## ordered Cd0.5Zn0.5O [#115]
PBE results
unit-cell edge length a: 3.418 Å
length of lattice vector c: 4.962 Å
density: 6.008 g cm⁻³
mean nearest-neighbour distance: 2.066 Å
minimum distance from Cd to any other atom: 2.217 Å

## CaLa4ZnSe8 [#82]
PBE results
density: 5.801 g cm⁻³
mean nearest-neighbour distance: 2.868 Å
unit-cell edge length a: 8.900 Å
length of lattice vector c: 9.345 Å
avg. NN distance at the Zn site (4 neighbors): 2.722 Å

## ordered HfSn0.5Si0.5O4 [#119], +3% biaxial strain parallel to (100)
PBEsol results
E_strain: 22.57 meV/atom
average in-plane stress (tensile positive): 9.703 GPa

## Rb5PBr2 [#123]
PBE+D3 results
mh* (harmonic average over directions): 1.930 mₑ

## SiGeAs2O [P21]
r²SCAN results
enthalpy of formation: -0.60 eV per atom

## TiTaSi [#46]
optB88-vdW results
remark: doubtful: it includes the strain energy of another functional's geometry
enthalpy of formation: -0.57 eV per atom

## cubic tungsten trioxide, -0.5% biaxial strain parallel to (001)
PBEsol results
remark: without LO-TO splitting
highest phonon wavenumber at q = 0 (without LO–TO splitting): 581 1/cm

## LaPd2Ge2 [#139]
optB88-vdW results
cell volume per atom: 20.2 Å^3/atom

## Hf3SiO8 [#71], chemically ordered, Immm
PBEsol results
cell volume per atom: 11.2 Å^3/atom

## lanthanum copper oxyselenide [#129], -1.6% biaxial strain parallel to (001)
PBEsol results
lattice strain Δd/d0 of the (001) planes: 1.917 %

## TiMoN2 [#164]
PBE results
remark: without LO-TO splitting
highest phonon wavenumber at q = 0 (without LO–TO splitting): 593 1/cm

## Hg2Zn2Sb2BrCl [P3m1]
PBEsol results
density: 6.138 g cm⁻³
mean nearest-neighbour distance: 2.600 Å
unit-cell edge length a: 4.430 Å
length of lattice vector c: 14.18 Å
avg. NN distance at the Sb site (4 neighbors): 2.609 Å

## VPtSe4 [#10]
WC results
remark: doubtful: it includes the strain energy of another functional's geometry
enthalpy of formation: -0.47 eV per atom

## InBNAs [#187]
PBE+D3(BJ) results
density: 4.957 g cm⁻³
mean nearest-neighbour distance: 2.011 Å
unit-cell edge length a: 3.483 Å
length of lattice vector c: 6.840 Å
avg. NN distance at the In site (3 neighbors): 2.011 Å

## ordered AlP0.5Sb0.5 [#160], Pm ordering, 50% unlike pairs
PBEsol results
cell volume per atom: 24.6 Å^3/atom

## titanium disulfide, sheet, lattice fixed to that of TiSe2
HSE06 results
calculated band gap: 1.21 eV

## ordered Sn0.5Ge0.25Si0.25O2 [#47], [010]–[100] shear strain: +4.5%
PBEsol results
calculated lowest direct band-gap energy E_dir: 1.109 eV

## zirconium monosilicide [#62], lattice fixed to that of TiSi
LAK results
near-Fermi-level density of states (DOS, window half-width ≈ 0.2 eV): 0.192 states/eV per atom

## titanium orthosilicate [#216]
PET-MAD-S 1.6 (machine-learned potential) results
cell volume per atom: 20.4 Å^3/atom

## ordered Cd0.75Zn0.25Se [#215]
PBEsol+D3(BJ) results
Voigt-Reuss-Hill Poisson ratio ν_VRH: 0.371
longitudinal sound speed in the polycrystalline material: 3.780 km s⁻¹
transverse acoustic velocity vT in polycrystalline form: 1.710 km s⁻¹
ΘD (elastic): 194.2 K

## zinc indium sulfide, sheet
LDA results
unit-cell edge length a: 3.816 Å
mean nearest-neighbour distance: 2.391 Å
height difference Δz between the highest and lowest atoms: 9.287 Å
minimum first-shell distance around In: 2.383 Å
longest In bond length in the first coordination shell: 2.702 Å

## TiVO4 [#119], F222 starting geometry
LDA results
remark: doubtful: it includes the strain energy of another functional's geometry
enthalpy of formation: -3.06 eV per atom

## ordered AgGaSe1.5Te0.5 [#156], lattice fixed to that of In2Ga2Se3Te
PBE+D3(BJ) results
near-Fermi-level density of states (DOS, window half-width ≈ 0.2 eV): 0.733 states/eV per atom

## Sr2HfGeO6 [#225]
LDA results
remark: without LO-TO splitting
highest phonon wavenumber at q = 0 (without LO–TO splitting): 877 1/cm

## ordered GaP0.5As0.5 [#156], lattice fixed to that of In2PAs
GFN1-xTB (tight binding) results
lowest optical phonon frequency at Γ (imaginary shown as negative): 47.86 1/cm

## indium antimonide, uniaxial strain ∥ [111]: -1%
HSE06 results
remark: doubtful: the gap is so narrow that the bands may be crossed or inverted
calculated lowest direct band-gap energy E_dir: 0.090 eV
experiment: unstrained InSb (zincblende, F-43m): band gap 0.17 eV (300 K)

## HfSiS [#129]
optB88-vdW results
cell volume per atom: 16.7 Å^3/atom
experiment: volume 16.52 Å³/atom (diffraction)

## scheelite zirconium germanate, +2.25% [001] uniaxial strain, lateral dimensions fixed
rigid-ion Morse (force field) results
E_strain: 5.703 meV/atom
applied uniaxial stress (σ > 0 for tension): 7.248 GPa

## Ga2S2Te [#109], +3.6% biaxial strain parallel to (001)
PBEsol results
remark: without LO-TO splitting
highest phonon wavenumber at q = 0 (without LO–TO splitting): 367 1/cm

## PbLi2Sn [Fm-3m]
PBE results
lowest optical phonon frequency at Γ (imaginary shown as negative): -25.19 1/cm

## Hf2Nb2VN5 [#139]
PET-OMat-S (machine-learned potential) results
lowest optical phonon frequency at Γ (imaginary shown as negative): -113.5 1/cm

## ordered YCl1.5Br1.5 [#6], lattice fixed to that of La2Cl3Br3
PBE results
calculated band gap: 3.59 eV